VSeTe [P-3m1] / DFT (LDA) / magnetic moment per atom: 0.28 μB per atom
Ge3Si3N8 [P-6] / PET-OMat-S (machine-learned potential) / cell volume per atom: 11.6 Å³ per atom
HfMnCo [Imma] / DFT-r2SCAN (remark: not the ground state) / magnetic moment per atom: 0.90 μB per atom
MgVAsO6 [Cm], at 4.5 GPa / DFT-HSE06 / calculated minimum direct energy gap: 3.612 eV
Ni2Cu5 [R-3m] / MEAM (force field) / cell volume per atom: 11.5 Å³ per atom
Mg3HgSe2Te2 [Pmmm] / MS2 / E_f: -0.77 eV per atom
TaNbMo2Co12 [P-6m2], (0001) plane strained biaxially by +1% / DFT-PBE / magnetic moment per atom: 0.26 μB per atom
Pb2SnTiO6 [P4/mmm] / DFT-PBEsol / lattice parameter a: 4.008 Å / unit-cell parameter c: 7.961 Å / ρ_calc: 8.788 g/cm³ / mean nearest-neighbour distance: 2.130 Å / closest interatomic contact involving lead: 2.768 Å
InGa3Al2As6 [P3m1], (11-20) plane strained biaxially by -1% / r2SCAN+rVV10 / m_e*: 0.12 m_0
body-centered cubic elemental tantalum / SCAN / D(E) averaged from about 0.2 eV below to about 0.2 eV above E_F: 1.295 states/eV per atom / avg. Fermi velocity v_F: 6.267 10⁵ m/s
stannic sulfide [Ibam] / optB88-vdW (remark: without LO-TO splitting) / highest optical phonon frequency at Γ: 376 cm^-1; vs lab value: SnS2 (P-3m1): highest zone-centre phonon = 339 cm⁻¹ (single crystal, room-temperature far-infrared reflectivity)
Pb5C4Ge [R3m] / MACE-MPA-0 (machine-learned potential) / G_VRH: 20.18 GPa / VRH Young's modulus: 54.96 GPa / single-crystal elastic constant C11: 106.2 GPa / single-crystal elastic constant C12: 48.87 GPa / single-crystal elastic constant C13: 48.96 GPa / single-crystal elastic constant C33: 91.12 GPa
GeSi5C5Sn [Pm], (001) plane strained biaxially by -2% / DFT-PBEsol / lattice parameter a: 5.632 Å / unit-cell parameter b: 3.079 Å / unit-cell parameter c: 8.357 Å / ρ_calc: 4.492 g/cm³ / mean nearest-neighbour distance: 1.944 Å / shortest Ge–neighbor distance in the first coordination shell: 2.220 Å
ZrSnHf2Si2O12 [C2], uniaxial strain ε = -2% along [010] / DFT (LDA) / cell volume per atom: 19.9 Å³ per atom
Sr2ZrTiO6 [P4/mmm] / DFT-HSE06 / calculated minimum direct energy gap: 3.917 eV
BaSrPbSnO6 [I-4] / DFT-PBE / m_e*: 0.29 m_0
SnSi3O8 [C2], -1.5% uniaxial strain along [010] / DFT-PBE / calculated band gap E_g: 3.55 eV
RuCu [Pm-3m] / DFT-PBEsol / ρ_calc: 11.03 g/cm³ / mean nearest-neighbour distance: 2.525 Å / lattice parameter a: 2.916 Å / closest interatomic contact involving ruthenium: 2.525 Å
ordered AlSb0.8As0.2 [I-4] / DFT (LDA) / calculated band gap E_g: 1.26 eV
BeCd2HgSe4 [Pmm2] / DFT (LDA) / E_f: -0.45 eV per atom
wurtzite GaN [P63mc] / DFT (LDA) / single-crystal elastic constant C33: 402.5 GPa / single-crystal elastic constant C44: 94.66 GPa / ν_VRH: 0.264 / theoretical Vickers hardness (H_v, empirical model): 16.83 GPa / polycrystalline longitudinal elastic wave velocity v_l: 7.488 km/s / transverse sound velocity v_t of the polycrystalline aggregate: 4.241 km/s; vs lab value: C33 = 379 GPa (wurtzite), C44 = 105 GPa (wurtzite, single crystal, bulk), Poisson's ratio = 0.183 (298 K), Vickers hardness = 12 GPa (wurtzite, single crystal, 2 N load, average, as-grown, Vickers indentation), longitudinal speed of sound = 7.799 km/s (single crystal, average of measured single-crystal elastic constants), transverse speed of sound = 4.44 km/s (from the single-crystal elastic constants)
Ti4Mo2AlSn [R-3m] / DFT-r2SCAN / calculated band gap E_g: 0.00 eV
CoCu [R-3m] / TPSS / magnetic moment per atom: 0.80 μB per atom
PbCd2SSe2 [P-3m1] / WC / lowest optical phonon frequency at Γ (imaginary shown as negative): 62.49 cm^-1